{"compound": "NaCeScCl6", "space_group": "C2/c", "method": "r2SCAN+U shifted to the HSE06 gap", "long-wavelength index of refraction": 1.89, "electronic contribution to the dielectric constant": 3.59, "real part of the complex refractive index at 589 nm": 1.74, "long-wavelength refractive-index anisotropy": 0.444, "589 nm birefringence": 0.083, "direct optical absorption onset E_onset at 1 μm⁻¹ [eV]": 1.50}
{"compound": "orthorhombic Cs2 O2 S1 Ti1", "space_group": "Cmcm", "method": "r2SCAN shifted to the HSE06 gap", "long-wavelength index of refraction": 2.00, "electronic contribution to the dielectric constant": 4.01, "real part of the complex refractive index at 589 nm": 2.07, "long-wavelength refractive-index anisotropy": 0.113, "589 nm birefringence": 0.150, "reciprocal dispersive power": 21}
{"compound": "monoclinic Na2 Rb2 S4 Th1", "space_group": "C2/m", "method": "r2SCAN+rVV10 shifted to the HSE06 gap", "long-wavelength index of refraction": 2.04, "electronic contribution to the dielectric constant": 4.14, "real part of the complex refractive index at 589 nm": 2.12, "long-wavelength refractive-index anisotropy": 0.082, "589 nm birefringence": 0.104, "reciprocal dispersive power": 16}
{"compound": "cubic Au1 Ca2 P1", "space_group": "Fm-3m", "method": "r2SCAN shifted to the HSE06 gap + spin-orbit coupling", "long-wavelength index of refraction": 5.72, "electronic contribution to the dielectric constant": 32.7, "real part of the complex refractive index at 589 nm": 3.22, "direct optical absorption onset E_onset at 1 μm⁻¹ [eV]": 0.29, "calculated excess of the optical onset over the energy gap [eV]": 0.10, "direct optical absorption onset E_onset at 10 μm⁻¹ [eV]": 0.81}
{"compound": "triclinic F6 In2 Mn1", "space_group": "P-1", "method": "r2SCAN+U shifted to the HSE06 gap", "long-wavelength index of refraction": 1.74, "electronic contribution to the dielectric constant": 3.02, "real part of the complex refractive index at 589 nm": 1.78, "long-wavelength refractive-index anisotropy": 0.166, "589 nm birefringence": 0.214, "reciprocal dispersive power": 21}
{"compound": "Pd2AuF11", "space_group": "Ibam", "method": "r2SCAN+rVV10 shifted to the HSE06 gap", "long-wavelength index of refraction": 1.91, "electronic contribution to the dielectric constant": 3.63, "real part of the complex refractive index at 589 nm": 2.09, "long-wavelength refractive-index anisotropy": 0.265, "589 nm birefringence": 0.410, "direct optical absorption onset E_onset at 1 μm⁻¹ [eV]": 2.50}
{"compound": "tetragonal Fr4 Se1 Te1", "space_group": "P4/mmm", "method": "r2SCAN+rVV10 shifted to the HSE06 gap", "long-wavelength index of refraction": 1.98, "electronic contribution to the dielectric constant": 3.92, "real part of the complex refractive index at 589 nm": 2.13, "long-wavelength refractive-index anisotropy": 0.007, "589 nm birefringence": 0.009, "direct optical absorption onset E_onset at 1 μm⁻¹ [eV]": 2.68}
{"compound": "orthorhombic AGS", "method": "r2SCAN shifted to the HSE06 gap", "long-wavelength index of refraction": 2.41, "electronic contribution to the dielectric constant": 5.83, "real part of the complex refractive index at 589 nm": 2.57, "long-wavelength refractive-index anisotropy": 0.039, "589 nm birefringence": 0.038, "direct optical absorption onset E_onset at 1 μm⁻¹ [eV]": 2.49, "experiment": "AgGaS2 (I-42d): electronic permittivity 5.7 (optical reflectivity), size of the birefringence 0.053 (single crystal, negative (ne < no)); AgGaS2 (chalcopyrite, I-42d): refractive index 2.32"}